Simulation summary

Within LDA, Ti3Ir2ZnGaAl2 in Amm2 is found to have a density of states within about 0.2 eV of the Fermi energy of 0.779 states/eV per atom.
NiCo2Ga3 in No. 123 was studied in HSE06, where its density of states within about 0.2 eV of the Fermi energy equals 0.174 states/eV per atom.
Within HSE06, Ti5WZn2 in No. 139 is found to have a density of states within about 0.2 eV of the Fermi energy of 0.782 states/eV per atom.
La3Zn2Ga in No. 123 was studied in AM05, where its density of states within about 0.2 eV of the Fermi energy equals 1.103 states/eV per atom.
Within r2SCAN, Nb5Pt in No. 65 is found to have a density of states within about 0.2 eV of the Fermi energy of 0.755 states/eV per atom, a Voigt–Reuss–Hill shear modulus of 68.95 GPa, a Hill Young's modulus E_H of 185.4 GPa, a ν_H of 0.345, a longitudinal sound velocity v_l (polycrystalline) of 5.268 km s⁻¹ and an isotropic aggregate V_S of 2.564 km s⁻¹.
Hf3TaP in No. 221 was studied in WC, where its density of states within about 0.2 eV of the Fermi energy equals 0.706 states/eV per atom.
YNi2Al in No. 123 was studied in optB86b-vdW, where its density of states within about 0.2 eV of the Fermi energy equals 0.603 states/eV per atom and its average electron speed at the Fermi level equals 4.616 10⁵ m/s.
Zr3TiBi2P2 in No. 156 was studied in PBEsol, where its density of states within about 0.2 eV of the Fermi energy equals 0.328 states/eV per atom.
Within r2SCAN, LaGe5 in No. 71 (+0.75% biaxial strain in the (100) plane) is found to have a density of states within about 0.2 eV of the Fermi energy of 0.406 states/eV per atom, a strain energy per atom of 1.099 meV per atom and a mean in-plane stress σ_∥ (positive = tensile) of 1.106 GPa.
indium monoselenide (InSe) in No. 139 was studied in r2SCAN+D3(BJ), where its density of states within about 0.2 eV of the Fermi energy equals 0.063 states/eV per atom and its E − E(R3m) equals 46.78 meV per atom.
FeSi-type PdAl was studied in LDA, where its density of states within about 0.2 eV of the Fermi energy equals 0.260 states/eV per atom.
V3Nb in No. 123 was studied in LDA, where its density of states within about 0.2 eV of the Fermi energy equals 1.704 states/eV per atom and its average electron speed at the Fermi level equals 3.565 10⁵ m/s.
NbAg3 in P4/nmm was studied in r2SCAN, where its density of states within about 0.2 eV of the Fermi energy equals 0.542 states/eV per atom.
ZrNb3C3 in No. 160 was studied in r2SCAN (remark: doubtful: the average over energy may be far from the value at the Fermi level itself, and can even change the other way), where its density of states within about 0.2 eV of the Fermi energy equals 0.649 states/eV per atom.
LaCuSi in P63/mmc was studied in r2SCAN+SOC, where its density of states within about 0.2 eV of the Fermi energy equals 0.412 states/eV per atom.
Within AM05, V4GaGeC2 in No. 187 is found to have a density of states within about 0.2 eV of the Fermi energy of 0.551 states/eV per atom.
TaTi3C2 in No. 6 (on the lattice of HfTi3C2) was studied in N12, where its density of states within about 0.2 eV of the Fermi energy equals 0.746 states/eV per atom.
Within PBEsol+SOC, BaAg3Ga in I4mm is found to have a density of states within about 0.2 eV of the Fermi energy of 0.515 states/eV per atom.
Within HSE06, Ag2Al3 in No. 164 is found to have a density of states within about 0.2 eV of the Fermi energy of 0.288 states/eV per atom.
Within HSE06, MoPt2-type WPt2 is found to have a density of states within about 0.2 eV of the Fermi energy of 0.431 states/eV per atom and an average electron speed at the Fermi level of 6.836 10⁵ m/s.
BaPdSnSi2 in No. 107 (on the lattice of BaPdGeSi2) was studied in LAK, where its density of states within about 0.2 eV of the Fermi energy equals 0.326 states/eV per atom.
Sc2TeSe in No. 187 was studied in PBEsol, where its density of states within about 0.2 eV of the Fermi energy equals 0.704 states/eV per atom, its average electron speed at the Fermi level equals 3.052 10⁵ m/s, its Voigt–Reuss–Hill shear modulus equals 44.95 GPa, its Hill Young's modulus E_H equals 113.4 GPa, its elastic stiffness coefficient c11 equals 115.8 GPa and its elastic stiffness coefficient c12 equals 40.27 GPa.
Within r2SCAN+SOC, cubic zirconium nitride (+0.8% biaxial strain in the (110) plane) is found to have a density of states within about 0.2 eV of the Fermi energy of 0.325 states/eV per atom, an average electron speed at the Fermi level of 10.27 10⁵ m/s, an orientationally averaged unscreened plasma frequency of 8.775 eV and a ρ_0λ averaged over transport directions of 6.819 10⁻¹⁶ Ω m². Experiment gives ZrN (Fm-3m) a plasma energy of 8.07 eV (film, 295 K, Drude-Lorentz fit to published optical spectra).
In2Ga3As3Bi2 in No. 160 (on the lattice of In2Ga3As3Sb2) was studied in PBEsol, where its density of states within about 0.2 eV of the Fermi energy equals 0.107 states/eV per atom.